cubic LaH2 by GGA-PBEsol => atomic volume 14.6 A^3/atom [measured: volume 15.09 Å³/atom (diffraction)]
InGaAlAs3 (space group P3m1), uniaxially strained by +0.75% along [11-20] by SevenNet-0 (machine-learned potential) => atomic volume 25.6 A^3/atom
Sr2ZrVO6 (space group P4/mmm), (001) in-plane biaxial strain of +1.5% by GGA-PBE => electronic density of states at the Fermi level N(EF) 0.261 states/eV per atom, spin polarisation of the electronic states near the Fermi level 100 %, largest on-site spin moment 0.772 Bohr magnetons, energy relative to the unstrained structure 5.962 meV per atom, average in-plane stress (σxx + σyy)/2 (tensile > 0) 4.811 GPa
TiIrO4 (space group I-4m2), [110] axis strained by +2%, remaining dimensions unchanged by GGA-PBE => theoretical Eg 0.00 eV
Mg2Cr2Nb2O9 (space group C2) by PBE+U => heat of formation -2.76 eV/atom
HfZrO4 (space group P-4m2) by GGA-PBE => lattice parameter a 3.605 Å, lattice constant c 5.255 Å, density 8.112 g cm⁻³, ⟨dNN⟩ 2.072 Å, shortest O nearest-neighbour distance 2.067 Å, maximum first-shell bond length around oxygen 2.077 Å
TaNb2Ru9 (space group Cmmm) by PET-OMat-S (machine-learned potential) => heat of formation -0.13 eV/atom
BiSbSe2Te (space group R3m), +0.75% biaxial strain in the (0001) plane by HSE06 => theoretical minimum vertical band gap 0.664 eV [measured: unstrained BiSbSe2Te (tetradymite solid solution, R-3m): band gap 0.3 eV (77 K, scanning tunneling spectroscopy)]
In2GaAlO6 (space group P-6m2) by GW (G0W0 from PBE) => theoretical minimum vertical band gap 3.788 eV
AgCu3O2 (space group Cmce), -1% biaxial strain in the (001) plane by GGA-PBE => directionally averaged hole effective mass (harmonic mean) 0.475 m₀
α-Sn, at 1.5 GPa by RPBE => density of states within about 0.2 eV of the Fermi energy 0.066 states/eV per atom
Ta2MoGa (space group Fm-3m) by r2SCAN+SOC => heat of formation -0.05 eV/atom
InGa2Al2Sb5 (space group R3m), +5.4% shear strain between [11-20] and [1-100] by GGA-PBEsol => ⟨dNN⟩ 2.664 Å, shortest In nearest-neighbour distance 2.749 Å, maximum first-shell bond length around indium 2.814 Å
3R-MoSe2 (space group R3m), +1.5% biaxial strain in the (0001) plane, other dimensions held by PBE+D3(BJ) => ⟨dNN⟩ 2.539 Å, shortest Se nearest-neighbour distance 2.539 Å, maximum first-shell bond length around selenium 2.540 Å
TaV2N3 (space group I4/mmm) by GGA-PBEsol => heat of formation -1.15 eV/atom
AlGa2P2As (space group Imm2) by GGA-PBE => directionally averaged hole effective mass (harmonic mean) 0.210 m₀
GaAlSe3 (space group C2/m), (001) plane strained biaxially by +2%, remaining dimensions unchanged by GGA-PBE => energy relative to the unstrained structure 7.067 meV per atom, average in-plane stress (σxx + σyy)/2 (tensile > 0) 2.578 GPa
CeNi4Pb (space group Cmmm) by optB86b-vdW (remark: doubtful: it includes the strain energy of another functional's geometry) => heat of formation -0.20 eV/atom
In3Ga3WO12 (space group R3), (0001) in-plane biaxial strain of -1% by GGA-PBE => energy relative to the unstrained structure 1.359 meV per atom, average in-plane stress (σxx + σyy)/2 (tensile > 0) -1.660 GPa
WSe3 (space group Pm-3m) by GGA-PBE (remark: without LO-TO splitting) => highest Γ-point phonon frequency 228 cm^-1
TiNbO4 (space group Cmmm) by GGA-PBE => atomic volume 11.3 A^3/atom
Zr3C2 (space group P63/mmc) by MACE-MPA-0 (machine-learned potential) => atomic volume 15.9 A^3/atom
WTa3Se4Te4 (space group P3m1) by r²SCAN (remark: doubtful: it includes the strain energy of another functional's geometry) => heat of formation -0.51 eV/atom
BaReSbBi (space group I4/mmm) by PW91 => atomic volume 29.6 A^3/atom
Re2S3Te (space group Imm2) by LDA => atomic volume 18.3 A^3/atom
SnMoTe4 (space group P2/m) by MS2 => density of states within about 0.2 eV of the Fermi energy 0.649 states/eV per atom
InAlAs2 (space group Pmn21) by revTPSS => atomic volume 25.5 A^3/atom
WMo2 (space group P-3m1), uniaxially strained by -1.2% along [0001] by EAM (force field) => energy relative to the unstrained structure 2.479 meV per atom, stress along the uniaxial loading direction (positive for tension) -4.249 GPa
Fe2NiB3 (space group Cmcm) by LDA => density of states within about 0.4 eV of the Fermi energy 0.599 states/eV per atom, spin polarisation of the electronic states near the Fermi level -27.45 %, largest on-site spin moment 0.838 Bohr magnetons
Cu2AlGaO4 (space group P-3m1) by GW (G0W0 from PBE) => theoretical Eg 2.31 eV [measured: CuAl0.5Ga0.5O2 (alloy, R-3m): band gap 2.84 eV (optical absorption)]
HfRhSn (space group P-62m) by GGA-PBE => density of states within about 0.2 eV of the Fermi energy 0.544 states/eV per atom
mullite-type Bi2Al4O9, uniaxially strained by +1% along [010] by GGA-PBE => atomic volume 12.4 A^3/atom [measured: unstrained Bi2Al4O9 (Pbam): volume 11.90 Å³/atom (diffraction)]